{"compound": "PdPtS4", "space_group": "Fdd2", "method": "DFT-HSE06", "remark": "doubtful: it includes the strain energy of another functional's geometry", "ΔH_mix relative to PtS2 (Pnnm) and PdS2 (Pnnm) [meV per atom]": 16.6}
{"compound": "TiAl2", "space_group": "Cmmm", "system": "Fe substituting for Al (site 3 of 3), 1 in 24", "method": "DFT-PBEsol", "density of electronic states g(E) within roughly 0.4 eV on either side of the Fermi level [states/eV per atom]": 0.559, "near-E_F spin polarization [%]": -2.85, "net μ_spin per cell [Bohr magnetons]": 1.788, "maximum site-projected spin moment [Bohr magnetons]": 1.788}
{"compound": "HfTiNi2", "space_group": "R-3m", "method": "PET-OMat-S (machine-learned potential)", "bulk modulus B_0 [GPa]": 136}
{"compound": "Nb2Pd9Sb", "space_group": "P4/mmm", "system": "neutral Nb vacancy, 24-atom cell, from the pure elements", "method": "DFT-PBEsol", "formation enthalpy [eV]": 1.62}
{"compound": "skippenite (Bi2Se2Te)", "space_group": "R-3m", "system": "Zn substituting for Bi, 1 in 14", "method": "rVV10", "substitution energy E_sub [eV]": 0.45}
{"compound": "Sr2Zn3Ga5", "space_group": "P-4m2", "system": "neutral Zn vacancy (5-fold site), 30-atom cell, from the pure elements", "method": "DFT-HSE06", "remark": "doubtful: it includes the strain energy of another functional's geometry", "formation enthalpy [eV]": 1.15}
{"compound": "CrNi7", "space_group": "P-6m2", "system": "copper-on-nickel substitution (site 1 of 3), on 1 of 21 sublattice sites", "method": "DFT-HSE06", "density of electronic states g(E) within roughly 0.4 eV on either side of the Fermi level [states/eV per atom]": 0.383, "near-E_F spin polarization [%]": -13.08, "maximum site-projected spin moment [Bohr magnetons]": 3.229}
{"compound": "Rh5In6", "space_group": "Immm", "system": "lead-on-indium substitution (12-fold site), 16.7% Pb substitution", "method": "HISS", "density of electronic states g(E) within roughly 0.4 eV on either side of the Fermi level [states/eV per atom]": 0.300}
{"compound": "MgCuP", "space_group": "P63mc", "system": "(10-10) surface, 13.7 Å film", "method": "r2SCAN+rVV10", "work function [eV]": 4.62}
{"compound": "(0 0 1) Ti3Rh2Pt2 surface", "space_group": "C2/m", "system": "6.3 Å thick film", "method": "r2SCAN+SOC", "density of electronic states g(E) within roughly 0.2 eV on either side of the Fermi level [states/eV per atom]": 0.667}
{"compound": "In2SbP", "space_group": "P-4m2", "method": "DFT-PBEsol", "elastic-constant Debye temperature T_D [K]": 227.8}
{"compound": "(1 0 0) HfAgZn surface", "space_group": "I4mm", "system": "7.6 Å thick film", "method": "mBEEF", "work function [eV]": 3.97}
{"compound": "Yb5Si3", "space_group": "P63/mcm", "system": "(10-11) surface, 4.8 Å film", "method": "DFT-HSE06", "remark": "doubtful: it includes the strain energy of another functional's geometry", "surface energy γ [J m⁻²]": 0.62}
{"compound": "Sc8Sn3GeN2", "space_group": "Amm2", "method": "DFT-PBEsol", "average volume per atom [A^3/atom]": 19.4}
{"compound": "(11-20) YPdAs surface", "space_group": "P63mc", "system": "8.6 Å thick film", "method": "DFT-HSE06", "remark": "doubtful: this k-mesh is coarse for a metal", "IP [eV]": 4.04}
{"compound": "niobium metal (Nb)", "space_group": "Fd-3m", "system": "(1 1 1) face, 11.0 Å thick film", "method": "r2SCAN+SOC", "work function [eV]": 4.22, "expt.": "Nb (Im-3m): work function = 4.08 eV ((111) face)"}
{"compound": "CaMgTi2O6", "space_group": "R3", "system": "neutral vacant oxygen site (4-fold site), 40-site supercell", "method": "DD-RSH-CAM", "calculated maximum bandgap in the neighbourhood of the Fermi energy [eV]": 3.828, "calculated electronic gap between occupied and empty levels [eV]": 2.900}
{"compound": "Sc3Sb2Te", "space_group": "P63/mmc", "method": "rev-vdW-DF2", "density of electronic states g(E) within roughly 0.4 eV on either side of the Fermi level [states/eV per atom]": 0.434}
{"compound": "TiSnSe4", "space_group": "P-1", "system": "hafnium-on-tin substitution, on 1 of 4 sublattice sites", "method": "r2SCAN+D3(BJ)", "unit-cell edge length a [Å]": 3.687, "b [Å]": 6.470, "unit cell dimension c [Å]": 12.71, "average nearest-neighbor distance at the 6-coordinate dopant site [Å]": 2.660, "change in cell volume per atom [%]": -0.150}
{"compound": "(10-10) Ca4Zn3Sn surface", "space_group": "R-3m", "system": "6.0 Å thick film", "method": "DFT-r2SCAN", "calculated electronic band gap [eV]": 0.00}
{"compound": "In2GaPSb2", "space_group": "I-4m2", "system": "(100) surface, 10.9 Å film", "method": "r2SCAN+SOC", "remark": "doubtful: it includes the strain energy of another functional's geometry", "surface energy γ [J m⁻²]": 0.52}
{"compound": "(0 1 0) In4PAs3 surface", "space_group": "Cm", "system": "10.7 Å thick film", "method": "DFT-HSE06", "calculated direct band gap [eV]": 1.391}
{"compound": "Rh3Pd", "space_group": "I4/mmm", "method": "MGGAC", "density of electronic states g(E) within roughly 0.4 eV on either side of the Fermi level [states/eV per atom]": 1.443}
{"compound": "In6NPAs4", "space_group": "C2", "system": "iron-on-indium substitution (site 3 of 3), on 1 of 24 sublattice sites", "method": "DFT-HSE06", "calculated electronic gap between occupied and empty levels [eV]": 0.186, "net μ_spin per cell [Bohr magnetons]": 5, "maximum site-projected spin moment [Bohr magnetons]": 3.673}